Calculated properties

r2SCAN run on CoNiMn2 in P4/mmm finished: total magnetic moment per atom = 2.26 μB per atom
HSE06 run on GeSiC in Imm2, [100] axis strained by +3%, remaining dimensions unchanged (remark: doubtful) finished: calculated VBM–CBM gap = 0.44 eV
PBEsol run on Si3CSn2 in Imm2, (100) biaxial strain, ε_∥ = +1.5%, ε_⊥ = 0 finished: lowest ω_opt(Γ) (< 0 if imaginary) = 62.37 cm-1
r2SCAN+D3(BJ)-ATM run on Al2Se5 in I4/m, biaxial ε_∥ = -1%, (001) plane finished: lowest ω_opt(Γ) (< 0 if imaginary) = 104.4 cm-1, mean high-frequency relative permittivity = 8.732, long-wavelength refractive index n_∞ averaged over polarisation directions = 2.955, birefringence (n_e − n_o) = -0.771
PBEsol0 run on NaSnAs in R3m finished: calculated VBM–CBM gap = 1.40 eV [measured: NaSnAs (P63mc): band gap = 0.65 eV (powder, diffuse reflectance)]
PBEsol run on gamma-P3N5, [100] axis strained uniaxially by -1% finished: calculated VBM–CBM gap = 2.55 eV [measured: P3N5 (amorphous): optical gap = 5.1 eV (film, approximate value)]
vdW-DF3-opt2 run on LiInSeS in I212121 finished: calculated VBM–CBM gap = 1.76 eV
optB86b-vdW run on YNbO4 in P2/c finished: hole conductivity effective mass (directional harmonic mean) = 1.780 m_e
r2SCAN+SOC run on YAu2Ga2 in I4/mmm finished: formation energy per atom = -0.68 eV per atom
r2SCAN run on BaSnZr2O6 in Imm2 finished: V/N = 14.8 Å³ per atom
HSE06 run on Au2AgSn3In2 in P-4m2 finished: V/N = 22.6 Å³ per atom
PBEsol run on Ti3MoCuNi in I4/mmm, biaxial ε_∥ = +1%, (110) plane finished: mean density of states in a window of roughly ±0.4 eV centred on E_F = 1.101 states/eV per atom, E_strained − E_unstrained = 1.589 meV/atom, average of the two in-plane principal stresses (tension taken as positive) = 1.781 GPa